Simulation summary

HSE run on AlB2-type BaGa₂ finished: calculated band gap = 0.00 eV
SOGGA run on ScSbSe3, Cd substituting for Sb in a sheet, 1 in 4 (remark: doubtful) finished: electron work function = 5.91 eV
WC run on CaRhSb2 (P4/nmm) (remark: doubtful: it includes the strain energy of another functional's geometry) finished: formation enthalpy = -0.68 eV per atom
r2SCAN+rVV10 run on Rb₂MgI₄ (I4/mmm) finished: formation enthalpy = -1.70 eV per atom
vdW-DF2 run on TiAu₂ (I4/mmm) (remark: doubtful: it includes the strain energy of another functional's geometry) finished: formation enthalpy = -0.22 eV per atom
HSE12 run on TiRh5Zn2 (I4/mmm), (100) surface, 9.8 Å film finished: electron work function = 4.84 eV
WC run on Mo5S7SeTe2, sheet (remark: doubtful) finished: electron affinity (EA) = 4.20 eV
r²SCAN run on MgZnO₂ (Pmc2₁) finished: calculated largest gap near E_F = 2.651 eV, calculated HOMO-LUMO energy gap ΔE_HL = 2.651 eV; vs experiment: MgZnO2 (alloy, P63mc): band gap = 4.5 eV (film)
r2SCAN+rVV10 run on Pt8NaNi23 (P4/mmm) finished: DOS near E_F (about ±0.4 eV) = 1.074 states/eV per atom, DOS spin polarization near E_F = -70.53 %, largest single-site spin moment (m_max) = 0.989 μ_B
MACE-MPA-0 (machine-learned potential) run on Ir₇Co (Fm-3m), Al-for-Co substitution (Al_Co), 1 in 4 finished: substitutional energy = -1.83 eV
HSE run on Sc₂Ga₂AlN₅ (R3m), neutral antisite Ga on the Sc sublattice (Ga_Sc) (site 1 of 2), 40-atom cell finished: calculated largest gap near E_F = 2.613 eV, calculated HOMO-LUMO energy gap ΔE_HL = 2.613 eV
GGA-PBEsol run on KIrSe₂ (11-20) surface (R-3m), 11.6 Å film finished: calculated band gap = 0.30 eV
LDA run on MgYAgCu (F-43m) finished: DOS near E_F (about ±0.4 eV) = 0.659 states/eV per atom
PET-MAD-S 1.6 (machine-learned potential) run on TiCu₂Ag₂Al (Amm2) finished: V/N = 14.6 Å3/atom
HSE run on Ta₃Mo₅ (100) surface (I4mm), 6.7 Å film finished: electron work function = 4.72 eV
LDA run on 1T-NbS2 (P-3m1), Ge substituting for S, 1 in 18 finished: DOS near E_F (about ±0.4 eV) = 0.527 states/eV per atom
r²SCAN run on Ti₄AlGeN₂ (P-6m2) finished: formation enthalpy = -1.30 eV per atom
LDA run on FePtCu (110) surface (Imm2), 8.6 Å film finished: electron work function = 5.41 eV
GGA-PBEsol run on Mg₃MoO₆ (R3), neutral Mg vacancy (V_Mg) (site 3 of 3), 70-atom cell finished: net magnetic moment of the simulation cell (spin only) = 2 μ_B, largest single-site spin moment (m_max) = 0.204 μ_B
HSEsol run on K₂UO₄ (Cmmm), Nb-for-U substitution (Nb_U), 25% Nb finished: calculated largest gap near E_F = 3.167 eV, calculated HOMO-LUMO energy gap ΔE_HL = 0.540 eV, net magnetic moment of the simulation cell (spin only) = 1 μ_B, largest single-site spin moment (m_max) = 0.238 μ_B
HLE17 run on KF (Pm-3m), (110) surface, 11.2 Å film finished: IP = 7.09 eV; vs experiment: KF (Fm-3m): ionisation energy = 10.44 eV (photoelectric threshold)
GGA-PBEsol run on Ca₆Mg₅Al (C2/m), Mn-for-Mg substitution (Mn_Mg) (site 1 of 3), 1 in 10 finished: a-axis lattice constant = 9.430 Å, lattice parameter b = 16.39 Å, unit-cell edge length c = 5.456 Å, ⟨d_NN⟩ (dopant site, 14-fold coordination) = 3.526 Å, ΔV/V (per-atom volumes) = -1.584 %
LDA run on LiAgHgBr4 (I-4) finished: V/N = 27.2 Å3/atom
vdW-DF-cx run on La₄AgAl (110) surface (P4/mmm), 5.4 Å film finished: electron work function = 2.51 eV
r²SCAN run on Cs₃KS₂ (P-4m2), neutral K vacancy (V_K), 24-atom cell, from the pure elements finished: E_form = 2.67 eV
HSE03 run on Ca₂ScO₃ (Immm) finished: calculated band gap = 0.00 eV
r2SCAN+SOC run on Li₂TlAsS₄ (100) surface (I-42m), 13.2 Å film (remark: doubtful: it includes the strain energy of another functional's geometry) finished: surface energy per unit area = 0.29 J/m^2
r²SCAN run on Ca₂NiWO₆ (010) surface (P2₁/c), 11.0 Å film finished: largest single-site spin moment (m_max) = 1.678 μ_B
GGA-PBEsol run on MgCu₂Se₂, thin (11-20)-oriented layer, about 8 Å thick (on the ordered crystal's own axes), with Te for the outermost Se finished: IP = 4.41 eV
N12-SX run on Pd2Si (P31m), In substituting for Pd (11-fold site), 1 in 18 finished: DOS near E_F (about ±0.4 eV) = 0.148 states/eV per atom
HSE run on AgCuIn4 (Fmmm), Co substituting for Cu, 1 in 4 finished: DOS near E_F (about ±0.4 eV) = 0.359 states/eV per atom
LDA (VWN) run on Np₂Ni₂In (P4/mbm) (remark: not the ground state) finished: magnetic moment per atom = 1.39 μB per atom